| Formula | Symmetry | Case | measured | Method | Remark | Result |
|---|---|---|---|---|---|---|
| AgZn<sub>4</sub>In | F-43m, cubic | - | - | r2SCAN | - | a-axis length 7.321 Å |
| Co<sub>3</sub>TeO<sub>6</sub> | R3, rhombohedral | - | a = 5.187, c = 13.802 Å (300 K, neutron powder diffraction) | PBEsol | not the ground state | a-axis length 5.120 Å; lattice parameter c 13.83 Å |
| Ti2TaAlC2 | P-3m1 | Cd substituting for Al, 25% Cd | - | r2SCAN | - | a-axis length 3.087 Å; lattice parameter c 18.91 Å; mean dopant-site bond length (CN = 12) 3.075 Å; atomic volume change ΔΩ/Ω<sub>0</sub> 1.524 % |
| CoTeBr | C2/m, monoclinic | - | - | rVV10 | - | a-axis length 13.24 Å; b-axis length 3.674 Å; lattice parameter c 6.589 Å; density 6.215 g/cm^3; avg. NN distance r<sub>NN</sub> 2.538 Å; average distance between Co and its 6 nearest neighbours 2.550 Å |
| MgZn<sub>2</sub>O<sub>3</sub> | Amm2, orthorhombic | Fe at the Zn position (FeZn) (site 3 of 4), site fraction 1/8 | - | r²SCAN+rVV10 | - | a-axis length 4.324 Å; b-axis length 3.471 Å; lattice parameter c 17.84 Å; mean dopant-site bond length (CN = 5) 2.074 Å; atomic volume change ΔΩ/Ω<sub>0</sub> 0.448 % |
| V<sub>4</sub>Mo<sub>3</sub> | R-3m, rhombohedral | - | - | r2SCAN | - | a-axis length 4.288 Å; lattice parameter c 18.68 Å; density 8.233 g/cm^3; avg. NN distance r<sub>NN</sub> 2.619 Å; closest atom–atom distance 2.611 Å |
| Sn<sub>2</sub>Ge<sub>5</sub> | Cm, monoclinic | - | - | r2SCAN | - | a-axis length 7.286 Å; b-axis length 4.206 Å; lattice parameter c 24.16 Å |
| MoNbAs<sub>3</sub> | C2/m, monoclinic | - | - | r2SCAN | - | a-axis length 13.95 Å; b-axis length 3.305 Å; lattice parameter c 10.05 Å |
| LaRh<sub>2</sub>Zn<sub>5</sub> | Immm, orthorhombic | In at the Zn position (InZn) (9-fold site), site fraction 1/20 | - | r2SCAN | - | a-axis length 4.010 Å; b-axis length 7.551 Å; lattice parameter c 9.323 Å; mean dopant-site bond length (CN = 9) 2.826 Å; atomic volume change ΔΩ/Ω<sub>0</sub> 1.416 % |
| Pt3Cu2Al10 | I4/mmm | - | - | r2SCAN | - | a-axis length 4.117 Å; lattice parameter c 29.43 Å |
| Rb<sub>2</sub>CaNiF<sub>6</sub> | Fm-3m, cubic | Ga at the Ni position (GaNi), site fraction 1/4 | - | r2SCAN | - | a-axis length 8.538 Å; mean dopant-site bond length (CN = 6) 1.909 Å; atomic volume change ΔΩ/Ω<sub>0</sub> 1.638 % |
| InAl<sub>5</sub>P<sub>4</sub>Sb<sub>2</sub> | P1, triclinic | - | - | r2SCAN | - | a-axis length 4.066 Å; b-axis length 8.175 Å; lattice parameter c 9.121 Å |